Simulation summary

- Pd₇Ta (C2/m, #12): r2SCAN meta-GGA V/N 15.1 A^3/atom
- ZnZrNb2O8 (P2): r2SCAN+rVV10 V/N 11.5 A^3/atom
- CaGeSr (Pnma, #62): r2SCAN meta-GGA V/N 30.5 A^3/atom; vs experiment: volume 30.77 Å³/atom (diffraction)
- N₄Ta₂Y (Pnma, #62): r2SCAN meta-GGA V/N 11.7 A^3/atom
- Cu₂Li₅Si₂ (P3̄m1, #164): r2SCAN meta-GGA V/N 13.4 A^3/atom
- As₄MnRu (P2₁2₁2, #18): r2SCAN meta-GGA V/N 17.4 A^3/atom
- O₈Pb₂Ti₃ (C2/m, #12): r2SCAN+U V/N 14.0 A^3/atom
- GeO₄₈Pb₁₅Zr₁₆ (Imm2, #44): HSE06 hybrid DFT V/N 14.5 A^3/atom
- BaHf₄S₈ (R3̄m, #166): r2SCAN+rVV10 V/N 26.0 A^3/atom
- VMn3P4 (Pm), no spin: r2SCAN meta-GGA V/N 11.8 A^3/atom
- YNiGa (Pnma): r2SCAN meta-GGA V/N 17.8 A^3/atom
- Ac2MnO5 (Pnma): r2SCAN+rVV10 V/N 13.3 A^3/atom
- Ga₂MgTi (P4/mmm, #123): r2SCAN meta-GGA V/N 16.3 A^3/atom
- Pr2Pt4Zn3 (Cmce): r2SCAN+rVV10 V/N 18.3 A^3/atom
- KPt₃Si (P6/mmm, #191): r2SCAN meta-GGA V/N 18.3 A^3/atom
- S₂Y (C2/m, #12): r2SCAN meta-GGA V/N 23.0 A^3/atom